Formula & Space group & System & Theory & Remark & Result & expt. \\
\hline
B$_2$LaRu$_3$ & P6/mmm, #191 & - & DFT-r2SCAN & - & ρ$_{calc}$ 9.462 g/cm^3; mean distance to the closest neighbouring atom 2.343 Å; cell parameter a 5.578 Å; c-axis lattice parameter 3.020 Å; mean bond length between the La site and its 20 nearest neighbours 3.171 Å & a = 5.605, c = 3.006 Å (diffraction) \\
OSr$_2$Te & P4/nmm, #129 & - & DFT-r2SCAN & doubtful: two programs disagree under PBEsol & ρ$_{calc}$ 4.835 g/cm^3; mean distance to the closest neighbouring atom 2.663 Å & - \\
MgPtPdSn & Pmmm & - & DFT-r2SCAN & - & ρ$_{calc}$ 10.97 g/cm^3; mean distance to the closest neighbouring atom 2.800 Å; cell parameter a 3.487 Å; cell parameter along the b axis 4.383 Å; c-axis lattice parameter 4.403 Å; mean bond length between the Sn site and its 12 nearest neighbours 2.905 Å & - \\
ordered Al$_{0.5}$Ga$_{0.5}$P & P-4m2, #115 & superlattice with a 4 + 4 repeat & DFT-r2SCAN & - & ρ$_{calc}$ 3.227 g/cm^3; mean distance to the closest neighbouring atom 2.366 Å; cell parameter a 3.865 Å; c-axis lattice parameter 21.85 Å; mean interatomic distance between gallium and its 4 nearest neighbouring atoms 2.364 Å; mean interatomic distance between aluminum and its 4 nearest neighbouring atoms 2.369 Å & - \\
ordered Ru$_5$Si$_{0.5}$Ge$_{0.5}$ & C2/m, #12 & - & DFT-r2SCAN & - & ρ$_{calc}$ 11.31 g/cm^3; mean distance to the closest neighbouring atom 2.600 Å; cell parameter a 7.519 Å; cell parameter along the b axis 7.527 Å; c-axis lattice parameter 6.055 Å; β (conventional cell) 107.8 degrees & - \\
HfOY$_3$ & Pm-3m, #221 & - & DFT-r2SCAN & - & ρ$_{calc}$ 6.813 g/cm^3; mean distance to the closest neighbouring atom 2.613 Å; cell parameter a 4.826 Å; mean bond length between the Hf site and its 12 nearest neighbours 3.413 Å & - \\
GeIn$_2$La$_3$ & P-3m1, #164 & - & DFT-r2SCAN & - & ρ$_{calc}$ 6.814 g/cm^3; mean distance to the closest neighbouring atom 3.264 Å; cell parameter a 5.453 Å; c-axis lattice parameter 6.803 Å; mean bond length between the Ge site and its 8 nearest neighbours 3.294 Å & - \\
MgAg2SiS4 & Pmn21 & - & DFT-PBEsol & - & ρ$_{calc}$ 3.911 g/cm^3; mean distance to the closest neighbouring atom 2.257 Å; cell parameter a 7.567 Å; cell parameter along the b axis 6.870 Å; c-axis lattice parameter 6.474 Å; mean nearest-neighbour distance of S 2.140 Å & - \\
NaHSe (sodium hydrogen selenide) & C2, #5 & - & DFT-PBEsol & - & ρ$_{calc}$ 2.307 g/cm^3; mean distance to the closest neighbouring atom 1.963 Å; c-axis lattice parameter 7.635 Å; average distance from the Se site to the atoms in its nearest-neighbour shell 1.488 Å & - \\
MgCd2Te3 & P-3m1 & - & DFT-r2SCAN & - & ρ$_{calc}$ 6.334 g/cm^3; mean distance to the closest neighbouring atom 3.013 Å; cell parameter a 4.273 Å; c-axis lattice parameter 10.47 Å; mean bond length between the Te site and its 6 nearest neighbours 3.023 Å & - \\
W5TiAl2 & P-4m2 & - & DFT-r2SCAN & - & ρ$_{calc}$ 13.75 g/cm^3; mean distance to the closest neighbouring atom 2.554 Å; cell parameter a 5.005 Å; c-axis lattice parameter 4.921 Å; mean bond length between the Ti site and its 14 nearest neighbours 2.896 Å & - \\
TiAg2 & Cmcm & - & DFT-PBEsol & not the ground state & ρ$_{calc}$ 8.933 g/cm^3; mean distance to the closest neighbouring atom 2.813 Å; cell parameter a 8.493 Å; cell parameter along the b axis 4.900 Å; c-axis lattice parameter 4.710 Å; mean bond length between the Ag site and its 12 nearest neighbours 2.849 Å & - \\
AlMn$_2$Pd$_9$ & P-3m1, #164 & - & DFT-r2SCAN & - & ρ$_{calc}$ 10.29 g/cm^3; mean distance to the closest neighbouring atom 2.733 Å; cell parameter a 5.507 Å; c-axis lattice parameter 6.730 Å; mean interatomic distance between manganese and its 12 nearest neighbouring atoms 2.757 Å; mean interatomic distance between aluminum and its 12 nearest neighbouring atoms 2.741 Å & - \\
Br$_6$K$_2$S & Fm-3m, #225 & - & DFT-HSE06 & - & ρ$_{calc}$ 3.454 g/cm^3; mean distance to the closest neighbouring atom 2.744 Å; cell parameter a 10.43 Å; average distance from the Br site to the atoms in its nearest-neighbour shell 2.474 Å & - \\
NbPt & P2/m, #10 & - & DFT-r2SCAN & - & ρ$_{calc}$ 14.77 g/cm^3; mean distance to the closest neighbouring atom 2.796 Å; cell parameter a 5.006 Å; cell parameter along the b axis 2.796 Å; c-axis lattice parameter 7.097 Å; β (conventional cell) 102.0 degrees & - \\
chalcopyrite BCuSe$_2$ & I-42d, #122 & - & DFT-PBEsol & - & ρ$_{calc}$ 5.807 g/cm^3; mean distance to the closest neighbouring atom 2.151 Å; cell parameter a 5.248 Å; c-axis lattice parameter 9.647 Å; mean bond length between the Se site and its 2 nearest neighbours 2.082 Å & - \\
Ag2MgSnCl6 & R3 & - & DFT-r2SCAN & - & ρ$_{calc}$ 3.851 g/cm^3; mean distance to the closest neighbouring atom 2.576 Å; cell parameter a 6.818 Å; c-axis lattice parameter 18.36 Å; mean bond length between the Mg site and its 6 nearest neighbours 2.525 Å & - \\
ordered CuAl$_{0.75}$Ga$_{0.25}$Ge & I4mm, #107 & - & DFT-r2SCAN & - & ρ$_{calc}$ 6.177 g/cm^3; mean distance to the closest neighbouring atom 2.528 Å; cell parameter a 5.718 Å; c-axis lattice parameter 11.44 Å; mean bond length between the Cu site and its 12 nearest neighbours 2.673 Å & - \\
Ag$_2$S$_3$SeSiZn & P1, #1 & - & DFT-r2SCAN & - & ρ$_{calc}$ 4.667 g/cm^3; mean distance to the closest neighbouring atom 2.285 Å; cell parameter a 5.722 Å; cell parameter along the b axis 5.828 Å; c-axis lattice parameter 6.552 Å; mean interatomic distance between selenium and its 4 nearest neighbouring atoms 2.517 Å & - \\
Cd$_2$Se$_3$Zn & P3m1, #156 & - & DFT-HSE06 & - & ρ$_{calc}$ 5.403 g/cm^3; mean distance to the closest neighbouring atom 2.562 Å; cell parameter a 4.233 Å; c-axis lattice parameter 10.44 Å; mean bond length between the Se site and its 4 nearest neighbours 2.600 Å & - \\
Hg$_7$PbSSe$_7$ & P3m1, #156 & - & DFT-r2SCAN & - & ρ$_{calc}$ 7.544 g/cm^3; mean distance to the closest neighbouring atom 2.669 Å; cell parameter a 4.361 Å; c-axis lattice parameter 29.36 Å; mean bond length between the Pb site and its 4 nearest neighbours 2.955 Å & - \\
Al$_4$AsBSb$_4$ & R3m, #160 & - & DFT-r2SCAN & - & ρ$_{calc}$ 4.272 g/cm^3; mean distance to the closest neighbouring atom 2.518 Å; cell parameter a 4.212 Å; c-axis lattice parameter 51.65 Å; mean bond length between the B site and its 4 nearest neighbours 2.448 Å & - \\
MgCdMn4Te6 & P3m1 & - & DFT-r2SCAN & not the ground state & ρ$_{calc}$ 4.702 g/cm^3; mean distance to the closest neighbouring atom 2.763 Å; cell parameter a 4.544 Å; c-axis lattice parameter 22.16 Å; mean bond length between the Mn site and its 4 nearest neighbours 2.764 Å & - \\
FeMnZn$_2$ & Fm-3m, #225 & - & DFT-r2SCAN & - & ρ$_{calc}$ 7.512 g/cm^3; mean distance to the closest neighbouring atom 2.588 Å; cell parameter a 5.977 Å; mean bond length between the Zn site and its 8 nearest neighbours 2.588 Å & - \\
ordered In$_{2.5}$Ga$_{0.5}$NBi$_2$ & C2, #5 & - & DFT-r2SCAN & - & ρ$_{calc}$ 7.717 g/cm^3; mean distance to the closest neighbouring atom 2.368 Å; cell parameter a 14.62 Å; cell parameter along the b axis 6.703 Å; c-axis lattice parameter 6.804 Å; β (conventional cell) 103.3 degrees & - \\
BeS$_4$Zn$_3$ & P-4m2, #115 & - & DFT-r2SCAN & - & ρ$_{calc}$ 3.799 g/cm^3; mean distance to the closest neighbouring atom 2.261 Å; cell parameter a 3.706 Å; c-axis lattice parameter 10.61 Å; mean bond length between the Be site and its 4 nearest neighbours 2.168 Å & - \\
ordered CuSn$_{0.5}$Ge$_{0.5}$O$_3$ & Pmm2, #25 & - & r²SCAN+D3(BJ) & not the ground state & ρ$_{calc}$ 5.793 g/cm^3; mean distance to the closest neighbouring atom 1.878 Å; cell parameter a 3.039 Å; mean interatomic distance between germanium and its 4 nearest neighbouring atoms 1.771 Å; mean interatomic distance between tin and its 4 nearest neighbouring atoms 1.954 Å & - \\
AgAl$_3$CaGe$_2$La$_2$ & Amm2, #38 & - & DFT-r2SCAN & - & ρ$_{calc}$ 5.294 g/cm^3; mean distance to the closest neighbouring atom 2.870 Å; cell parameter a 4.477 Å; cell parameter along the b axis 12.38 Å; c-axis lattice parameter 7.382 Å; mean bond length between the Ag site and its 9 nearest neighbours 2.883 Å & - \\
ordered Hg$_{0.25}$Mg$_{0.75}$S$_{0.75}$Te$_{0.25}$ & R3m, #160 & - & DFT-r2SCAN & - & ρ$_{calc}$ 4.011 g/cm^3; mean distance to the closest neighbouring atom 2.519 Å; cell parameter a 4.165 Å; c-axis lattice parameter 41.11 Å; mean bond length between the Mg site and its 4 nearest neighbours 2.521 Å & - \\
CrMo$_3$V$_4$ & Fmmm, #69 & - & DFT-r2SCAN & - & ρ$_{calc}$ 8.136 g/cm^3; mean distance to the closest neighbouring atom 2.584 Å; cell parameter a 6.059 Å; cell parameter along the b axis 8.374 Å; c-axis lattice parameter 8.747 Å; mean bond length between the Cr site and its 8 nearest neighbours 2.622 Å & - \\
Mg8Sn3Ge & Pm-3m & - & DFT-PBEsol & - & ρ$_{calc}$ 3.525 g/cm^3; mean distance to the closest neighbouring atom 2.839 Å; cell parameter a 6.646 Å; mean interatomic distance between germanium and its 8 nearest neighbouring atoms 2.819 Å; mean interatomic distance between tin and its 8 nearest neighbouring atoms 2.898 Å & - \\
Ti2Mo & P4/mmm & - & DFT-r2SCAN & - & ρ$_{calc}$ 6.514 g/cm^3; mean distance to the closest neighbouring atom 2.711 Å; cell parameter a 3.197 Å; c-axis lattice parameter 9.564 Å; average distance from the Ti site to the atoms in its nearest-neighbour shell 2.945 Å & - \\